As2BeNi2 [P63mc, no. 186], no spin; r2SCAN+rVV10; V/N 13 Å³/atom
As2Cr2Sc [Pnma, no. 62]; r2SCAN+rVV10; V/N 18 Å³/atom
IrO3Ru [P2/m, no. 10]; r2SCAN; V/N 11 Å³/atom
Sr2FeAuS4 [P42/mmc]; r2SCAN; V/N 26 Å³/atom
As3Pd5 [Pmc21, no. 26]; r2SCAN+rVV10; V/N 16 Å³/atom
AlAs4Mn3Mo [Cm, no. 8]; r2SCAN+rVV10; V/N 18 Å³/atom
SrTiO2 [R-3]; r2SCAN+U; V/N 14 Å³/atom
HfLaNbO5 [Pca21, no. 29]; r2SCAN+rVV10; V/N 13 Å³/atom
LaCu3O6 [P-1]; r2SCAN; V/N 12 Å³/atom
GeSiSn2 [P4/nmm, no. 129]; r2SCAN; V/N 23 Å³/atom
F5LiMnNa4O [R3m, no. 160]; r2SCAN+U; V/N 12 Å³/atom
AgAl2Cr [P4/mmm, no. 123]; r2SCAN; V/N 15 Å³/atom
Zr6Ta2NbC2N7 [R3m]; r2SCAN; V/N 12 Å³/atom
Al2CoMo8S20 [P-3m1, no. 164]; PBEsol; V/N 18 Å³/atom
Hf3N5Ti [P63/mmc, no. 194]; r2SCAN; V/N 12 Å³/atom
LiMn4O8 [Cm, no. 8]; r2SCAN+U; V/N 11 Å³/atom [measured: LiMn4O8 (P213): volume = 10.42 Å³/atom (293 K, diffraction)]
AlPO4 [I-43m]; r2SCAN; V/N 21 Å³/atom [measured: AlPO4 (P3221): volume = 12.88 Å³/atom (298 K, diffraction)]
Ga5Si [P-1]; r2SCAN; V/N 20 Å³/atom
Al3Co4Mn [Pmmm, no. 47]; r2SCAN; V/N 12 Å³/atom
BaFeKMnO9PV [C2/m, no. 12]; r2SCAN+U; V/N 15 Å³/atom
O7ScVW [P21/c, no. 14]; r2SCAN+rVV10; V/N 12 Å³/atom
GeHgTe [P3m1, no. 156]; r2SCAN+rVV10; V/N 27 Å³/atom
AsK2Na [P63/mmc, no. 194]; r2SCAN+rVV10; V/N 32 Å³/atom
Cu4Li2Na4SiTe7 [C2221, no. 20]; HSEsol; V/N 24 Å³/atom
MnTe2 [P-3m1, no. 164]; r2SCAN; V/N 27 Å³/atom [measured: MnTe2 (Pa-3): volume = 27.89 Å³/atom (diffraction)]
GeO2Zr2 [Pmma, no. 51]; r2SCAN; V/N 16 Å³/atom
Mo2O3 [R-3c, no. 167]; r2SCAN; V/N 10 Å³/atom
NaLiCdSnS4 [Pc]; r2SCAN+rVV10; V/N 24 Å³/atom
Bi2P3Sb3 [P-1, no. 2]; r2SCAN+rVV10; V/N 29 Å³/atom
CW9 [P1, no. 1]; r2SCAN; V/N 15 Å³/atom
AlC2V3 [P63/mmc, no. 194]; r2SCAN; V/N 11 Å³/atom
Fe4LaSi2 [R-3m, no. 166]; r2SCAN; V/N 16 Å³/atom